double perovskite Ca2CoWO6: theory against experiment

Volume: calculated: DFT-PBE 11.82 Å³/atom; r²SCAN+U 11.65 Å³/atom | measured: 11.67 Å³/atom (diffraction)
Highest zone-center phonon (calculated without LO-TO splitting): calculated: r²SCAN+U 820 cm⁻¹ | measured: 825 cm⁻¹ (powder, Raman)